At the DFT-LDA level, a neutral S monovacancy in a sheet of HfSSe (36 atoms per supercell) shows a work function of 5.04 eV.
At the r2SCAN meta-GGA level, a neutral Au monovacancy in Ti5Au2Al (#139) (32 atoms per supercell) shows a mean outward shift of the defect site's first shell of neighbours of -0.039 Å and a largest shift of a host atom of 0.072 Å.
According to HSE06 hybrid DFT, TlPS3 (Immm) has a lattice constant a of 7.120 Å, a lattice constant b of 8.373 Å and a lattice constant c of 9.111 Å. Experiment gives it a = 6.892, b = 7.932, c = 9.019 Å (diffraction, on the paper's own axes).
At the r2SCAN meta-GGA level, MgYPd5P2 (#123) shows a lattice constant a of 4.081 Å and a lattice constant c of 8.534 Å.
At the HSE06 hybrid DFT level, Cd substituting for Pd (5-fold site) in Ba2PtPd3Ga4 (C222) (1 in 9) shows a density of states within about 0.4 eV of the Fermi level of 0.431 states/eV per atom.
According to SevenNet-l3i5 (machine-learned potential), Au3In2Bi (Cmcm) has a volume of 24.2 Å³/atom.
According to r2SCAN meta-GGA, a neutral Mg monovacancy (site 1 of 3) in CaMg6VO8 (#123) (32-atom supercell, referenced to the pure elements) (remark: doubtful: the run may have ended in a false, metastable or unconverged electronic or spin state) has a formation energy of 5.08 eV.
According to HSE06 hybrid DFT, the (100) surface plane of Sc5SbSe5 (#12) (11.5 Å thick) (remark: doubtful: it includes the strain energy of another functional's geometry) has a surface energy of 1.26 J/m2.